DFT results

Compound	Symmetry	System	Method	Remark	Result	measured
Ba₆Bi₃N₂	No. 139	-	r²SCAN+rVV10	-	cell volume per atom 36.9 Å^3/atom	-
K₂Ag₃Br₅	No. 12	-	WC	doubtful	direction-averaged hole mass mh (harmonic mean) 1.732 m₀	-
TiPt₇	No. 187	-	r²SCAN+rVV10	doubtful: it includes the strain energy of another functional's geometry	formation energy per atom -0.41 eV per atom	-
Au₄Ag₂In₃	No. 12	-	r²SCAN	-	softest optical mode frequency at q = 0 (negative if unstable) 31.53 cm⁻¹	-
AgSnGaF₆	No. 143	-	r²SCAN+rVV10	-	formation energy per atom -2.36 eV per atom	-
rhodochrosite (manganese(II) carbonate)	-	-	PBEsol	-	average electron effective mass 1.42 m₀	-
RbVBr₃	No. 194	uniaxial [11̄00] strain of +1.5%	PBEsol	-	cell volume per atom 29.7 Å^3/atom	unstrained RbVBr3 (P63/mmc): volume 29.85 Å³/atom (diffraction)
Cu₂AlGaO₄	No. 166	-	GAM	-	B0 144 GPa	-